First-principles data

PET-MAD-S 1.6 (machine-learned potential) gives cubic CaSrMgMoO₆ (F4̄3m) a lowest Γ-point phonon frequency excluding acoustic modes (imaginary reported as negative) of -177.6 cm^-1.
vdW-DF3-opt1 gives orthorhombic GaAl₃As₄ (Amm2) a V/N of 23.0 A^3/atom.
r²SCAN+D3(BJ) predicts that rhombohedral K₅H₄F (R3̄m) has an E_form of -0.85 eV/atom.
r2SCAN predicts that tetragonal TiSiC₂ (P4̄m2) has a lattice parameter along the a axis of 3.190 Å, a c of 4.619 Å, a ρ of 3.532 g/cm³, an average distance from each atom to its closest neighbor of 1.942 Å, a shortest bond length from C to its first coordination sphere of 1.913 Å and a maximum first-shell bond length around carbon of 2.029 Å.
r2SCAN predicts that α-Zn₂V₂O₇ (C2/c) ((001) biaxial strain, ε_∥ = +3%, ε_⊥ = 0) has a strain energy of 11.01 meV atom⁻¹ and a half-trace of the in-plane stress tensor (compression negative) of 4.400 GPa.
WC predicts that Ba2CuO4 (I4/mmm) has an E_form of -2.01 eV/atom.
LDA predicts that orthorhombic GaAlN₂ (Pmmn) ((100) biaxial strain, ε_∥ = -3%, ε_⊥ = 0) has a calculated VBM–CBM gap of 2.32 eV.
HSEsol gives triclinic BaAu₂SiTe₃Se (P1) a calculated E_g^dir of 1.092 eV.
PBEsol+SOC predicts that rhombohedral MnNi₃ (R3̄m) has an average DOS within approximately ±0.4 eV of the Fermi level of 1.191 states/eV per atom, a largest on-site spin moment of 3.172 Bohr magnetons and a maximum absolute site-resolved orbital moment m_orb of 0.025 Bohr magnetons. When MnNi3 (alloy, Pm-3m) is measured, the ordered moment is 3.2 μB (for Mn, Neutron diffraction).
PET-MAD-S 1.6 (machine-learned potential) gives orthorhombic Cs₂CuCl (Cmcm) a V/N of 42.4 A^3/atom.
WC predicts that rhombohedral CsRbHCl (R3m) (-0.8% isotropic strain within the (0001) plane) has a strain energy of 0.411 meV atom⁻¹ and a half-trace of the in-plane stress tensor (compression negative) of -0.155 GPa.
HSE06 gives tetragonal Cd₅OSe₄ (I4̄m2) a calculated VBM–CBM gap of 1.20 eV.
r2SCAN predicts that tetragonal Pb₂MgCrO₆ (I4/m) has a V/N of 11.7 A^3/atom.
r2SCAN gives rhombohedral LiGeP (R3m) a lattice parameter along the a axis of 3.575 Å, a c of 15.25 Å, a ρ of 3.263 g/cm³ and an average distance from each atom to its closest neighbor of 2.498 Å.
rVV10 gives tetragonal Cd₂ScGe (P4/mmm) a V/N of 20.7 A^3/atom.
BLYP gives orthorhombic RhPtZnCd (Pmmm) (fixed RhPtZnIn cell) (remark: doubtful) an average v_F of 5.087 10⁵ m/s.
PET-OMAD-S (machine-learned potential) gives SrPtP2 (P2/m) an E_form of -0.94 eV/atom.
r2SCAN gives tetragonal zircon BiVO₄ (+0.8% isotropic strain within the (001) plane) a static dielectric constant κ of 66.8. When unstrained BiVO4 (monoclinic scheelite) is measured, the static permittivity is 68 (ceramic, at microwave frequency).
r²SCAN+D3(BJ)-ATM gives tetragonal Cs₂CdCl₂Br₂ (I4/mmm) (remark: doubtful) an orientationally averaged effective hole mass (harmonic average) of 2.887 m_0.
PBEsol+SOC gives cubic CdSe (F4̄3m) (+1.5% uniaxial strain parallel to [111]) a calculated VBM–CBM gap of 0.25 eV. When unstrained CdSe (zincblende, F-43m) is measured, the band gap is 1.7 eV (300 K).
AM05 predicts that cubic CaCu₂In (Fm3̄m) has a calculated VBM–CBM gap of 0.00 eV.
PBEsol+DMFT gives monoclinic TiPt (P2₁/m) a highest long-lived on-site d-electron moment in the paramagnetic (PM) phase of 0.181 Bohr magnetons, a largest instantaneous d-electron local moment of 1.615 Bohr magnetons and a QP mass enhancement of 1.192.
r2SCAN gives SnSi3C2Ge2 (Pmm2) an average DOS within approximately ±0.2 eV of the Fermi level of 0.292 states/eV per atom.
HISS gives tetragonal SnGeO₂ (P4/nmm) a calculated VBM–CBM gap of 1.54 eV.
LDA gives tetragonal Na₂Bi₂O₂SSe (P4mm) (-1.5% uniaxial strain parallel to [001]) a V/N of 18.4 A^3/atom.
r2SCAN predicts that tetragonal ZrNiCuSi₂ (I4̄m2) has a phonon resistivity ρ_ph perpendicular to c at T = 300 K of 12.30 uOhm cm, a c-axis ρ_e-ph at 300 K of 12.40 uOhm cm, an electron-phonon interaction constant lambda of 0.176 and an electronic MFP λ_e (T = 300 K) of 14.56 nm.
HSE06 gives orthorhombic In₃BAl₂Sb₆ (Pmm2) an E_form of -0.05 eV/atom.
PBEsol gives MnAu5 (P-62m) an E_form of -0.01 eV/atom.
r2SCAN predicts that hexagonal W₂RuAl₃ (P6₃/mmc) has a V/N of 14.3 A^3/atom.
PBEsol gives La2Pd2PBiO2 (P4mm) (remark: without LO-TO splitting) a highest Γ-point phonon frequency of 381 cm^-1.
HSE06 gives cubic Rb₂CaZnF₆ (Fm3̄m) (fixed Rb₂CaCdF₆ cell) a calculated VBM–CBM gap of 7.57 eV.
PET-OMat-S (machine-learned potential) gives tetragonal Fe₇CoN₂ (I4/mmm) (remark: without LO-TO splitting) a highest Γ-point phonon frequency of 650 cm^-1.